Calculated properties

## CdZnS2 [P3m1], -2.4% uniaxial strain along [1-100]
PBE+D3(BJ) results
volume: 22.3 Å³/atom

## tetragonal stannic selenide (SnSe₂) [I-42d]
LDA results
remark: doubtful: it relaxed to a cell whose proportions differ from the given one's by over 8%
volume: 28.3 Å³/atom
measured: SnSe2 (P-3m1): volume = 25.64 Å³/atom (diffraction)

## hexagonal CaPt₅ [P6/mmm]
LDA results
volume: 17.5 Å³/atom

## trigonal zirconium(IV) telluride (ZrTe₂) [P-3m1], +1.5% biaxial strain in the (0001) plane
PBE+D3(BJ) results
volume: 29.0 Å³/atom

## monoclinic In₄Te₂SeS [Cm]
PET-OMAD-S (machine-learned potential) results
volume: 28.2 Å³/atom

## WMo7 [P2/m], +1.2% biaxial strain in the (100) plane
PET-MAD-S 1.6 (machine-learned potential) results
volume: 16.1 Å³/atom

## hexagonal LuScNi₁₂P₇ [P-6]
GGA-PBE results
volume: 12.1 Å³/atom

## Cd4S3Se [Pmm2], +0.8% biaxial strain in the (001) plane
Stillinger-Weber (force field) results
volume: 25.8 Å³/atom

## orthorhombic Cd₂ZnSTe₂ [Imm2]
PET-OMat-S+D3(BJ) (machine-learned potential) results
volume: 29.1 Å³/atom

## HfNbO4 [P-4m2]
LDA results
volume: 10.3 Å³/atom

## tetragonal GaAlWO₆ [P-42₁m], -0.5% biaxial strain in the (001) plane
SevenNet-0+D3(BJ) (machine-learned potential) results
volume: 10.2 Å³/atom

## orthorhombic BaSrZrSnO₆ [Pmmm]
SevenNet-0 (machine-learned potential) results
volume: 14.7 Å³/atom

## rhombohedral SrAg₂ZrSn₂ [R3m], -1.6% biaxial strain in the (0001) plane
MACE-MPA-0 (machine-learned potential) results
volume: 25.6 Å³/atom

## Ga2AlN3 [I-4m2]
GGA-PBE results
volume: 11.4 Å³/atom

## trigonal AlYO₃ [P3m1]
LDA results
volume: 11.4 Å³/atom
measured: AlYO3 (P63/mmc): volume = 12.34 Å³/atom (diffraction)

## tetragonal Sn₃C₂Ge [I-4m2]
GGA-PBEsol results
volume: 19.7 Å³/atom

## orthorhombic Mo₂RuCuAl₈ [Pmm2], +2% biaxial strain in the (001) plane
GGA-PBEsol results
volume: 18.1 Å³/atom

## monoclinic CdMnSe₂ [C2/m], +0.5% biaxial strain in the (010) plane
GGA-PBEsol results
volume: 20.8 Å³/atom

## hcp metallic silver
r²SCAN results
volume: 17.3 Å³/atom
measured: volume = 17.81 Å³/atom (diffraction)

## Cr3Ge [Pm-3n], +2% biaxial strain in the (001) plane
GGA-PBE results
volume: 12.4 Å³/atom

## tetragonal Ru₂Co₃Ni₃ [P4mm]
GGA-PBE results
volume: 11.7 Å³/atom

## monoclinic In₂GaAlP₄ [Pm]
GGA-PBE results
volume: 23.6 Å³/atom

## Ta3Ir2Co6Al [Cm], at 12 GPa
PET-OMat-S (machine-learned potential) results
volume: 12.8 Å³/atom

## delafossite ScCuO₂ [R-3m], +1.2% uniaxial strain along [0001]
rigid-ion Morse (force field) results
volume: 12.8 Å³/atom
measured: unstrained ScCuO2 (R-3m): volume = 12.75 Å³/atom (diffraction)